Crystal & Space group & Case & observed & Functional & Theoretical E_g (direct) [eV] \\
\hline
LuSi2NbO8 & I-4m2, no. 119 & +3.6% biaxial strain in the (100) plane, other dimensions held & - & r2SCAN & 3.034 \\
low quartz (silicon(IV) oxide) & - & -1% uniaxial strain along [0001] & unstrained SiO2 (P42/mnm): optical gap = 8.75 eV (single crystal, 290 K, optical absorption threshold) & HSE06@PBE & 7.992 \\
Sc2InN3 & I4/mmm, no. 139 & - & - & PBE & 0.575 \\
cubic barium metastannate & - & - & smallest direct gap = 3.1 eV (cubic perovskite, single crystal, optical transmission) & HSEsol & 2.425 \\